Crystal  Space group  Case  Functional  Remark  V/N [A^3/atom]  observed
strontium dioxide  Cmcm  -  r2SCAN+D3(BJ)  -  17.1  SrO2 (I4/mmm): volume = 13.76 Å³/atom (diffraction)
CsKBr<sub>2</sub>  R-3m  under 3 GPa  HSE06  -  36.5  -
Y6WO12  R-3  +1.2% uniaxial strain along [0001]  HSE06  -  13.5  unstrained Y6WO12 (R-3): volume = 13.45 Å³/atom (diffraction)
Ag3PS4  Pmn21  -0.5% biaxial strain in the (100) plane  PBEsol  -  20.6  unstrained Ag3PS4 (Pmn21): volume = 21.32 Å³/atom (diffraction)
ZrTiTe4Br4  C2  -  r2SCAN+rVV10  -  30.0  -
Na2NiSnTe4  I-4  -  HSE06  -  30.8  -
FrRhF<sub>6</sub>  R-3  -  PBEsol  doubtful: two programs disagree under PBEsol  18.5  -
barium fluosilicate  R-3m  +3% strain applied along the [0001] axis  PET-MAD-S 1.6 (machine-learned potential)  -  13.3  unstrained BaSiF6 (R-3m): volume = 13.08 Å³/atom (diffraction)